{"formula": "B2 AlRu", "sg": "Pm3̄m", "xc": "r2SCAN meta-GGA", "density [g/cm³]": 8.019, "mean distance to the nearest neighbour [Å]": 2.583, "lattice constant a [Å]": 2.982, "mean distance from the Al site to its 8 nearest neighbours [Å]": 2.583, "expt.": "density 7.87 g/cm³ (CsCl type (B2), theoretical density), a = 2.992 Å (diffraction)"}